Calculated properties

Q: What does MACE-MPA-0 (machine-learned potential) give for Mo$_{2}$B$_{3}$ (Cmcm, orthorhombic)?
A: The modulus of rigidity (Hill average) is 190.0 GPa, the Young's modulus E in the Hill approximation is 478.8 GPa, the maximum phonon frequency at Γ (simulation cell) is 776.8 cm-1, the VRH Poisson's ratio is 0.260, the polycrystalline longitudinal elastic wave velocity v$_{l}$ is 8.607 km s⁻¹ and the isotropic aggregate V$_{S}$ is 4.902 km s⁻¹.

Task: estimate the r2SCAN meta-GGA result for wurtzite indium phosphide.
Answer: modulus of rigidity (Hill average) 34.24 GPa, Young's modulus E in the Hill approximation 87.91 GPa, elastic constant C$_{11}$ 117.0 GPa, elastic constant C$_{12}$ 48.70 GPa, elastic constant C$_{13}$ 35.49 GPa and elastic constant C$_{33}$ 136.1 GPa
Measurements on InP (F-43m) find a shear modulus of 34.3 GPa (isotropic average of measured elastic constants) and a Young's modulus of 89 GPa.

Task: estimate the EAM (force field) result for Ti$_{2}$Cu$_{3}$Ag$_{3}$ (P2$_{1}$/m, monoclinic) (superlattice with 2/2 periodicity).
Answer: modulus of rigidity (Hill average) 31.24 GPa, Young's modulus E in the Hill approximation 85.86 GPa, VRH Poisson's ratio 0.374, polycrystalline longitudinal elastic wave velocity v$_{l}$ 4.384 km s⁻¹, isotropic aggregate V$_{S}$ 1.965 km s⁻¹ and elastic Debye temperature θ$_{D}$ 263.8 K

Task: estimate the PET-OMat-S (machine-learned potential) result for MgZnO$_{2}$ (P4/nmm, tetragonal) (superlattice with 2/2 periodicity).
Answer: modulus of rigidity (Hill average) 83.62 GPa, Young's modulus E in the Hill approximation 212.8 GPa, VRH Poisson's ratio 0.273, polycrystalline longitudinal elastic wave velocity v$_{l}$ 7.254 km s⁻¹, isotropic aggregate V$_{S}$ 4.056 km s⁻¹ and elastic Debye temperature θ$_{D}$ 625.2 K

Task: estimate the MACE-MPA-0 (machine-learned potential) result for TiIrRh (P2/m) (1 + 1 superlattice).
Answer: modulus of rigidity (Hill average) 104.9 GPa, Young's modulus E in the Hill approximation 274.4 GPa, VRH Poisson's ratio 0.307, polycrystalline longitudinal elastic wave velocity v$_{l}$ 5.393 km s⁻¹, isotropic aggregate V$_{S}$ 2.844 km s⁻¹ and elastic Debye temperature θ$_{D}$ 387.0 K

Q: What does MACE-MPA-0 (machine-learned potential) give for BaPtGaSnGe (Aem2, orthorhombic) (superlattice with 1/1 periodicity)?
A: The modulus of rigidity (Hill average) is 30.20 GPa, the Young's modulus E in the Hill approximation is 78.10 GPa, the VRH Poisson's ratio is 0.293, the polycrystalline longitudinal elastic wave velocity v$_{l}$ is 3.549 km s⁻¹, the isotropic aggregate V$_{S}$ is 1.920 km s⁻¹ and the elastic Debye temperature θ$_{D}$ is 221.0 K.

Q: What does DFT (PBEsol) give for Hg$_{3}$ZnSe$_{2}$Te$_{2}$ (P3m1, trigonal)?
A: The modulus of rigidity (Hill average) is 15.20 GPa, the Young's modulus E in the Hill approximation is 41.22 GPa, the elastic constant C$_{11}$ is 67.26 GPa, the elastic constant C$_{12}$ is 39.60 GPa, the elastic constant C$_{13}$ is 32.69 GPa and the elastic constant C$_{33}$ is 85.78 GPa.

Q: What does SevenNet-0 (machine-learned potential) give for NiAgIn$_{4}$ (P4/mbm, tetragonal) (superlattice with 2/2 periodicity)?
A: The modulus of rigidity (Hill average) is 8.73 GPa, the Young's modulus E in the Hill approximation is 24.94 GPa, the VRH Poisson's ratio is 0.429, the polycrystalline longitudinal elastic wave velocity v$_{l}$ is 2.942 km s⁻¹, the isotropic aggregate V$_{S}$ is 1.037 km s⁻¹ and the elastic Debye temperature θ$_{D}$ is 126.5 K.

Q: What does r2SCAN meta-GGA give for CuAu-type copper indium diselenide?
A: The modulus of rigidity (Hill average) is 23.31 GPa, the Young's modulus E in the Hill approximation is 62.11 GPa, the elastic constant C$_{11}$ is 101.5 GPa, the elastic constant C$_{12}$ is 32.76 GPa, the elastic constant C$_{13}$ is 52.02 GPa and the elastic constant C$_{33}$ is 79.95 GPa.
Measurements on CuInSe2 (I-42d) find a shear modulus of 21.81 GPa (polycrystal, 295 K, from pulse-echo speeds of sound). Measurements on CuInSe2 (chalcopyrite, I-42d) find a Young's modulus of 68.8 GPa (ultrasound).

Q: What does MACE-MPA-0 (machine-learned potential) give for La$_{4}$PTeSe$_{2}$ (P2/m, monoclinic)?
A: The modulus of rigidity (Hill average) is 33.58 GPa, the Young's modulus E in the Hill approximation is 85.46 GPa, the VRH Poisson's ratio is 0.273, the polycrystalline longitudinal elastic wave velocity v$_{l}$ is 4.192 km s⁻¹, the isotropic aggregate V$_{S}$ is 2.344 km s⁻¹ and the elastic Debye temperature θ$_{D}$ is 251.1 K.

Q: What does r2SCAN meta-GGA give for InBiTeSe (R3m) (1 + 1 superlattice)?
A: The modulus of rigidity (Hill average) is 21.07 GPa, the Young's modulus E in the Hill approximation is 51.77 GPa, the VRH Poisson's ratio is 0.228, the polycrystalline longitudinal elastic wave velocity v$_{l}$ is 2.911 km s⁻¹, the isotropic aggregate V$_{S}$ is 1.727 km s⁻¹ and the elastic Debye temperature θ$_{D}$ is 181.0 K.

Task: estimate the PET-MAD-S 1.6 (machine-learned potential) result for PdPtIn3Ga (Cmme) (1 + 1 superlattice).
Answer: modulus of rigidity (Hill average) 18.05 GPa, Young's modulus E in the Hill approximation 50.71 GPa, maximum phonon frequency at Γ (simulation cell) 191.5 cm-1, VRH Poisson's ratio 0.405, polycrystalline longitudinal elastic wave velocity v$_{l}$ 3.453 km s⁻¹ and isotropic aggregate V$_{S}$ 1.381 km s⁻¹

Task: estimate the MACE-MPA-0 (machine-learned potential) result for CaYSeS (P4mm) (2 + 2 superlattice).
Answer: modulus of rigidity (Hill average) 42.87 GPa, Young's modulus E in the Hill approximation 106.1 GPa, VRH Poisson's ratio 0.238, polycrystalline longitudinal elastic wave velocity v$_{l}$ 5.419 km s⁻¹, isotropic aggregate V$_{S}$ 3.179 km s⁻¹ and elastic Debye temperature θ$_{D}$ 366.4 K

Task: estimate the PET-OMAD-S (machine-learned potential) result for MoWB (P4/mbm) (1 + 1 superlattice).
Answer: modulus of rigidity (Hill average) 149.0 GPa, Young's modulus E in the Hill approximation 382.4 GPa, VRH Poisson's ratio 0.283, polycrystalline longitudinal elastic wave velocity v$_{l}$ 6.074 km s⁻¹, isotropic aggregate V$_{S}$ 3.342 km s⁻¹ and elastic Debye temperature θ$_{D}$ 483.7 K

Task: estimate the EAM (force field) result for TiTaCu (P4/nmm, tetragonal).
Answer: modulus of rigidity (Hill average) 39.94 GPa, Young's modulus E in the Hill approximation 106.5 GPa, elastic constant C$_{11}$ 119.7 GPa, elastic constant C$_{12}$ 93.78 GPa, elastic constant C$_{13}$ 97.37 GPa and elastic constant C$_{33}$ 152.6 GPa

Q: What does SevenNet-0 (machine-learned potential) give for Mg$_{2}$LaSmCu$_{4}$ (P$\bar{6}$m2, hexagonal) (superlattice with 1/1 periodicity)?
A: The modulus of rigidity (Hill average) is 23.62 GPa, the Young's modulus E in the Hill approximation is 63.01 GPa, the maximum phonon frequency at Γ (simulation cell) is 204.1 cm-1, the VRH Poisson's ratio is 0.334, the polycrystalline longitudinal elastic wave velocity v$_{l}$ is 3.926 km s⁻¹ and the isotropic aggregate V$_{S}$ is 1.962 km s⁻¹.